* SnBeS₂ (space group Cm, monoclinic), 2D slab, 4 layers: PBE+D3(BJ) cleaving energy 0.5 J m⁻²
* Si4Ge3C (space group P-43m): DFT (LDA) density of states within about 0.4 eV of the Fermi energy 0.090 states/eV per atom, ΔH_mix relative to SiC (F4̄3m) and SiGe (F4̄3m) 259.1 meV per atom
* tetragonal magnesium hydride(001) surface, 6.0 Å film: PBE+D3 valence band maximum below the vacuum level 5.5 eV
* In₂Ga₂S₃Se (space group P3m1, trigonal), neutral S(Se) defect, under +1.5% of biaxial strain in the (0001) plane, 32-atom cell, from the pure elements: PBE+D4 (remark: doubtful: it includes the strain energy of another functional's geometry) defect formation energy -0.3 eV
* FeB-type TiSi (space group Pnma), (001) surface, 4.9 Å film: DFT-PBEsol (remark: doubtful: it includes the strain energy of another functional's geometry) specific surface energy 2.6 J m⁻²
* α-quartz GeO2 (space group P3121): DFT-PBE length of lattice vector a 5.088 Å, c-axis length 5.767 Å, volumetric mass density 4.031 g/cm^3, mean nearest-neighbor separation 1.766 Å, average distance from Ge to its 4 nearest neighbors 1.768 Å [lab value: a = 4.985, c = 5.648 Å (trigonal), density = 4.228 g/cm³ (α-quartz type, 298 K)]
* 3R-MoSSe (space group R3m, rhombohedral): DFT (LDA) (remark: doubtful: it includes the strain energy of another functional's geometry) heat of formation -0.9 eV/atom
* WMoTe₄ (space group Pmmn, orthorhombic): rev-vdW-DF2 (remark: doubtful) hole effective mass (harmonic mean over directions) 1.490 m₀
* Ta₅NbSb₂ (space group P4̄m2, tetragonal): MACE-MPA-0 (machine-learned potential) transverse acoustic velocity vT in polycrystalline form 2.403 km s⁻¹, Debye temperature from elastic constants 304.1 K
* 1T-tantalum disulfide, 2D slab, 3 layers: DFT-PBE E_vac − EF 5.1 eV [lab value: TaS2 (P-3m1): work function = 5.2 eV]
* silica (space group C2, monoclinic), H(O) defect (site 4 of 5), 1 in 16: DFT-PBE net spin magnetisation per cell 1 μB, highest spin magnetic moment among all atomic sites 0.203 μB
* BiSb₃Se₂Te₄ (space group Cm, monoclinic), 2D slab, 1 layer: PBE+D4 electron effective mass m* 0.10 m₀
* Ga₅N₂SbAs₂ (space group P1, triclinic): MACE-MPA-0 (machine-learned potential) V/N 19 Å^3/atom
* MgZnO2 (space group P-4m2), Al substituting for Zn, 1 in 8: PBE+D3(BJ) calculated largest gap near EF 1.823 eV, calculated HOMO-LUMO gap 0.000 eV [lab value: MgZnO2 (alloy, P63mc): band gap = 4.5 eV (film)]
* orthorhombic lead(II) oxide, 2D slab, 1 layer: rVV10 valence band maximum below the vacuum level 4.9 eV
* Ti₂HfCN₂(010) surface (space group Imm2, orthorhombic), 4.3 Å film: DFT-PBEsol E_vac − EF 2.8 eV